In experiments on Ge2N2O (Cmc21), a = 9.312, b = 5.755, c = 5.105 Å (time-of-flight neutron diffraction, on the paper's own axes). Within r2SCAN meta-GGA, Ge2N2O (space group Cmc21) is found to have an a-axis length of 9.340 angstrom, a lattice constant b of 5.782 angstrom, a lattice constant c of 5.130 angstrom, a mass density of 4.537 g/cc, an average nearest-neighbor distance of 1.787 angstrom and an average bond length from Ge to its 4 closest atoms of 1.813 angstrom.
Within DFT (PBE), zinc-site gallium in ZnMgO2 (space group P3m1) (1 in 9) is found to have an a-axis length of 3.306 angstrom, a lattice constant c of 5.224 angstrom, an average distance from the impurity site to the 4 nearest atoms of 1.910 angstrom and a change in average atomic volume of 0.828 %.
Carbon-site boron (site 2 of 2) in MoTiCN (space group P3m1) (1 in 8) was studied in r2SCAN meta-GGA, where its a-axis length equals 2.932 angstrom, its lattice constant c equals 11.06 angstrom, its average distance from the impurity site to the 6 nearest atoms equals 2.223 angstrom and its change in average atomic volume equals 0.716 %.
Within DFT (PBEsol), nitrogen-site sulfur (site 2 of 2) in Sc2YN3 (space group C2/m) (1 in 15) is found to have an a-axis length of 5.716 angstrom, a lattice constant b of 9.859 angstrom, a lattice constant c of 3.288 angstrom, an average distance from the impurity site to the 6 nearest atoms of 2.487 angstrom and a change in average atomic volume of 2.925 %.
Zn3HgS4 (space group P3m1) (under +0.75% of biaxial strain in the (0001) plane (on the ordered crystal's own axes)) was studied in DFT (PBE), where its a-axis length equals 3.958 angstrom and its lattice constant c equals 12.95 angstrom.
Within DFT (PBE), WNb (space group P2_1/m) is found to have an a-axis length of 2.800 angstrom, a lattice constant b of 4.558 angstrom, a lattice constant c of 5.377 angstrom, a mass density of 13.60 g/cc, an average nearest-neighbor distance of 2.777 angstrom and a cell angle beta (conventional cell) of 99.91 degrees.
Within DFT-LDA, nitrogen-site selenium (site 6 of 6) in Al3GaIn2N6 (space group P3m1) (4.17% Se) is found to have an a-axis length of 3.041 angstrom, a lattice constant c of 15.17 angstrom, an average distance from the impurity site to the 6 nearest atoms of 2.404 angstrom and a change in average atomic volume of 4.557 %.
In the lab, CdSe (F-43m) shows a = 6.06 Å (zincblende, 300 K) and a density of 5.74 g/cm³ (zincblende, 300 K). zinc-blende CdSe (space group F-43m) was studied in r2SCAN meta-GGA, where its a-axis length equals 6.134 angstrom, its mass density equals 5.509 g/cc, its average nearest-neighbor distance equals 2.656 angstrom and its average bond length from Se to its 4 closest atoms equals 2.656 angstrom.
Within DFT (PBEsol), a (001) surface slab of niobium (about 10 Å thick) is found to have an a-axis length of 3.271 angstrom, an average nearest-neighbor distance of 2.761 angstrom and a separation of the outermost nuclei along the surface normal of 7.861 angstrom.
Within DFT (PBEsol), CdTe (space group P3m1) is found to have an a-axis length of 4.585 angstrom and a lattice constant c of 7.519 angstrom.
Within DFT (PBE), Si3C (space group R3m) is found to have an a-axis length of 3.405 angstrom, a lattice constant c of 17.70 angstrom, a mass density of 2.697 g/cc, an average nearest-neighbor distance of 2.031 angstrom and a smallest interatomic separation of 1.919 angstrom.
Cl substituting for O (site 4 of 4) in MgZn5O6 (space group R3) (16.7% Cl) was studied in r2SCAN meta-GGA, where its a-axis length equals 5.817 angstrom, its lattice constant c equals 16.43 angstrom, its average distance from the impurity site to the 4 nearest atoms equals 2.454 angstrom and its change in average atomic volume equals 12.70 %.
Oxygen-site chlorine (next to 2 Nb) in niobium pentoxide (space group Pmmn) (10% Cl) was studied in DFT (PBEsol), where its a-axis length equals 3.876 angstrom, its lattice constant b equals 14.02 angstrom, its lattice constant c equals 3.844 angstrom, its average distance from the impurity site to the 2 nearest atoms equals 2.513 angstrom and its change in average atomic volume equals 7.330 %.
Within DFT (PBE), antimony-site bismuth in marcasite-type nickel diantimonide (1 in 16) is found to have an a-axis length of 5.244 angstrom, a lattice constant b of 6.398 angstrom, a lattice constant c of 3.894 angstrom, an average distance from the impurity site to the 4 nearest atoms of 2.751 angstrom and a change in average atomic volume of 0.843 %.
When InN (P63mc) is measured, a = 3.533, c = 5.692 Å and the density is 6810 kg/m³, or 6.81 g/cm³ (wurtzite, 300 K). Within DFT-LDA, wurtzite indium nitride is found to have an a-axis length of 3.498 angstrom, a lattice constant c of 5.654 angstrom, a mass density of 7.139 g/cc, an average nearest-neighbor distance of 2.133 angstrom and a smallest interatomic separation of 2.133 angstrom.
A substitutional silicon impurity in carbon (space group Fd-3m) (1 in 54) was studied in DFT (PBE), where its a-axis length equals 3.609 angstrom, its average distance from the impurity site to the 4 nearest atoms equals 1.732 angstrom and its change in average atomic volume equals 3.033 %.
In experiments on unstrained AuSrSi3 (I4mm), a = 4.409, c = 9.947 Å. Within DFT (PBEsol), AuSrSi3 (space group I4mm) (under +0.75% of biaxial strain in the (001) plane (on the ordered crystal's own axes)) is found to have an a-axis length of 4.413 angstrom and a lattice constant c of 9.785 angstrom.
Experiment gives unstrained BaTiO3 (tetragonal perovskite, P4mm) a = 3.98, c = 4.01 Å (298 K). Within DFT (PBE), tetragonal barium titanate (under -1% of biaxial strain in the (001) plane) is found to have an a-axis length of 3.951 angstrom and a lattice constant c of 4.305 angstrom.
Gallium-site mercury (site 2 of 3) in Al2Ga3Sb5 (space group Cm) (1 in 9) was studied in DFT (PBEsol), where its a-axis length equals 7.540 angstrom, its lattice constant b equals 4.356 angstrom, its lattice constant c equals 17.91 angstrom, its average distance from the impurity site to the 4 nearest atoms equals 2.747 angstrom and its change in average atomic volume equals 0.792 %.
In the lab, Ag2SrSi2 (I4/mmm) shows a = 4.38, c = 10.48 Å (diffraction) and a density of 5.94 g/cm³ (ThCr2Si2 type, X-ray density, X-ray diffraction). Within DFT (PBE), Ag2SrSi2 (space group I4/mmm) is found to have an a-axis length of 4.418 angstrom, a lattice constant c of 10.52 angstrom, a mass density of 5.816 g/cc, an average nearest-neighbor distance of 2.663 angstrom and a smallest interatomic separation of 2.342 angstrom.
Experiment gives CuP2 (P21/c) a = 5.8, b = 4.806, c = 7.526 Å (X-ray diffraction, on the paper's own axes) and a density of 4.2 g/cm³. Within DFT (PBE), copper diphosphide (space group P2_1/c) is found to have an a-axis length of 5.827 angstrom, a lattice constant b of 4.846 angstrom, a lattice constant c of 7.569 angstrom, a mass density of 4.226 g/cc, an average nearest-neighbor distance of 2.236 angstrom and a cell angle beta (conventional cell) of 112.6 degrees.
Measurements on MgSe (Fm-3m) find a = 5.45 Å (rock-salt, 298 K) and a density of 4.21 g/cm³ (rock salt). Within DFT (PBE), rock-salt MgSe (space group Fm-3m) is found to have an a-axis length of 5.508 angstrom, a mass density of 4.105 g/cc, an average nearest-neighbor distance of 2.754 angstrom and an average bond length from Se to its 6 closest atoms of 2.754 angstrom.
Within DFT (PBE), Se substituting for Br in AuBr (space group Fddd) (under +2% of biaxial strain in the (110) plane, 1 in 16) is found to have an a-axis length of 9.254 angstrom, a lattice constant b of 10.14 angstrom, a lattice constant c of 10.97 angstrom, an average distance from the impurity site to the 2 nearest atoms of 2.370 angstrom and a change in average atomic volume of -0.676 %.
Within DFT (PBE), HfSi2N4 (space group Cc) is found to have an a-axis length of 6.260 angstrom, a lattice constant b of 9.674 angstrom and a lattice constant c of 5.719 angstrom.
Measurements on Ta2PdS6 (C2/m) find a = 11.787, b = 3.272, c = 9.971 Å (diffraction, on the paper's own axes). Within PBE+D3(BJ), Ta2PdS6 (space group C2/m) is found to have an a-axis length of 11.59 angstrom, a lattice constant b of 3.245 angstrom and a lattice constant c of 9.840 angstrom.
Within DFT (PBEsol), tin-site bismuth (site 1 of 2) in Pb3Sn2Ge5 (space group R3m) (12.5% Bi) is found to have an a-axis length of 4.443 angstrom, a lattice constant c of 53.97 angstrom, an average distance from the impurity site to the 4 nearest atoms of 2.792 angstrom and a change in average atomic volume of 1.110 %.
Gallium-site silicon (next to 6 Gd and 3 Mg) in GaGdMg (space group P-62m) (16.7% Si) was studied in DFT (PBEsol), where its a-axis length equals 7.241 angstrom, its lattice constant c equals 4.387 angstrom, its average distance from the impurity site to the 9 nearest atoms equals 2.977 angstrom and its change in average atomic volume equals -0.951 %.
Measurements on ThB6 (Pm-3m) find a = 4.11 Å (CaB6 type). thorium hexaboride (space group Pm-3m) was studied in r2SCAN meta-GGA, where its a-axis length equals 4.109 angstrom.
Oxygen-site chlorine (next to 2 Al and 2 In) in AlInO3 (space group R32) (1 in 24) was studied in DFT (PBEsol), where its a-axis length equals 5.262 angstrom, its lattice constant c equals 13.79 angstrom, its average distance from the impurity site to the 4 nearest atoms equals 2.356 angstrom and its change in average atomic volume equals 4.136 %.
Nitrogen-site oxygen (next to 1 In and 3 Sc) in InScN2 (space group Pmn2_1) (1 in 16) was studied in r2SCAN meta-GGA, where its a-axis length equals 3.515 angstrom, its lattice constant b equals 6.948 angstrom, its lattice constant c equals 4.943 angstrom, its average distance from the impurity site to the 4 nearest atoms equals 2.171 angstrom and its change in average atomic volume equals 0.682 %.
Molybdenum-site tin in MoTiN2 (space group P-6m2) (25% Sn) was studied in r2SCAN meta-GGA, where its a-axis length equals 3.658 angstrom, its lattice constant c equals 4.286 angstrom, its average distance from the impurity site to the 5 nearest atoms equals 2.080 angstrom and its change in average atomic volume equals 3.603 %.
Within DFT (PBE), TaMo2 (space group Fmmm) is found to have an a-axis length of 3.204 angstrom, a lattice constant b of 4.595 angstrom, a lattice constant c of 13.46 angstrom, a mass density of 12.50 g/cc, an average nearest-neighbor distance of 2.727 angstrom and a smallest interatomic separation of 2.697 angstrom.